[PBE] Ca1 Li2 Si1 (P4/mmm), ordered P4/mmm structure with 67% unlike-atom pairs: mean density of states in a window of roughly ±0.4 eV centred on EF = 0.712 states/eV per atom, configurational energy (Fm-3m ordering taken as zero) = 250.7 meV/atom
[PBEsol] Cd1 In1 Se1 Te1 (P4/mmm), ε_[110] = +1.5%, uniaxial: mean strain normal to the load axis = -0.312 %
[WC] Hf1 Se1 Te1, nanosheet, +6% in-plane biaxial strain: calculated Eg = 0.4 eV
[PBE] WC-type vanadium nitride: stiffness matrix element C33 = 890.3 GPa, stiffness matrix element C44 = 267.2 GPa
[PET-OMat-S (machine-learned potential)] MnP-type nickel monosilicide: cell volume per atom = 12 Å3/atom; vs experimental value: volume = 12.10 Å³/atom (diffraction)
[PBEsol] MgLaLuSe4 (I4mm): electron effective mass = 0.54 m₀
[PET-OMat-S (machine-learned potential)] SnSi3 (P3m1), on the lattice of GeSi3: K0 = 110 GPa
[PET-OMat-S (machine-learned potential)] N5 Sb3 (Imm2): lowest q = 0 optical phonon frequency ν_opt (minus sign if imaginary) = 109.3 cm-1